First-principles data

compound  space group  system  method  calculated energy band gap [eV]  measured
α-osmium tetraphosphide  -  (0 1 0) surface plane, 14.0 Å slab  r2SCAN+SOC  0.62  bulk OsP4 (r, CdP4 type, P21/c): band gap = 0.4 eV (powder, 300 to 500 K, thermal gap, twice the resistivity activation energy, resistivity vs temperature)
Ti<sub>5</sub>PdSb<sub>2</sub>  I4/mcm, no. 140  (1 0 0) surface plane, 10.4 Å slab  HSE06  0.00  -
ZrN  P-62m  -  HSE06  0.00  ZrN (phase not stated): band gap = 0 eV (metallic, no gap)
Hf<sub>4</sub>NbMoC<sub>6</sub>  Amm2, no. 38  -  HSE06  0.00  -
Ca4Zn2Al  R-3m  (0001) surface, 8.4 Å film  r2SCAN  0.00  -
Hg2Tl4TeO  P2/m  -  HSE06  0.00  -
Co<sub>2</sub>PtNi<sub>2</sub>  C2/m, no. 12  -  PBEsol  0.00  -
ZrSb  Cmcm, no. 63  (0 1 0) surface plane, 10.4 Å slab  HSE06  0.00  -
TaRhSi  Pnma  -  r2SCAN+D3(BJ)  0.00  -
TiIr3  P63/mmc  (0001) surface, 8.8 Å film  HISS  0.00  -
Bi<sub>2</sub>Te<sub>2</sub>O<sub>7</sub>  C2/m, no. 12  -  HSE06  3.60  -
Nb<sub>3</sub>W<sub>2</sub>Mo<sub>2</sub>  R-3m, no. 166  (10-11) surface plane, 3.8 Å slab  HISS  0.00  -
TaNi<sub>4</sub>Ga  C2/m, no. 12  -  optB88-vdW  0.00  -
TiMoC  -  (110)-cut slab, approximately 8 Å thick, with Zr on the outermost Ti sites  HSE06  0.00  -
Ta<sub>2</sub>Ni<sub>3</sub>  P4/nmm, no. 129  -  HSE06  0.00  -
PdCu<sub>3</sub>Ga<sub>3</sub>  P6<sub>3</sub>/m, no. 176  -  PBEsol  0.00  -
Zr<sub>2</sub>Ta<sub>2</sub>Rh  I4/mmm, no. 139  (1 1 0) surface plane, 9.4 Å slab  r2SCAN+D3(BJ)+SOC  0.00  -
Zr<sub>2</sub>FePtSbAs  Cc, no. 9  -  HSE06  1.62  -
YCoGa  P-62m  (10-10) surface, 6.0 Å film  PBEsol  0.00  -
CuHfP<sub>2</sub>  P4/nmm, no. 129  -  HSEsol  0.00  -
Cs2ThI6  -  (111)-oriented film, approximately 14 Å thick, indexed in the unit cell of the ordered structure  HSE06  4.02  -
RhNi<sub>3</sub>Si<sub>2</sub>  Pmc2<sub>1</sub>, no. 26  -  HISS  0.00  -
TaAlSi  -  (0001)-cut slab, approximately 11 Å thick, with In on the outermost Al sites  HSE06  0.00  -
Cs<sub>2</sub>IrOCl<sub>5</sub>  Cmcm, no. 63  (0 0 1) surface plane, 8.6 Å slab  HSE06  2.67  -
MgCu<sub>2</sub>  P6<sub>3</sub>/mmc, no. 194  (10-10) surface plane, 4.3 Å slab  HISS  0.00  bulk MgCu2 (Fd-3m): band gap = 0 eV (a metal, no gap)
VMo<sub>2</sub>  -  (010)-cut slab, thickness ≈ 11 Å, indexed as {110} in the underlying cubic cell, Nb substituted for the outermost V  HSE06  0.00  -
MnP-type vanadium monosulfide  -  -  PBEsol+DMFT  0.00  -
Ca<sub>3</sub>Ag<sub>2</sub>Al<sub>7</sub>  R-3m, no. 166  -  HSE06  0.00  -
In<sub>2</sub>AlP<sub>3</sub>  Cm, no. 8  -  HSE06  2.15  -
Cu<sub>5</sub>Ge  Cmmm, no. 65  (1 0 0) surface plane, 5.5 Å slab  HSE06  0.00  -
SbSeCl  P63mc  sheet, 1 layer  rVV10  1.32  -
ZrTaC<sub>2</sub>  P4/nmm, no. 129  (0 0 1) surface plane, 9.1 Å slab  HLE17  0.00  -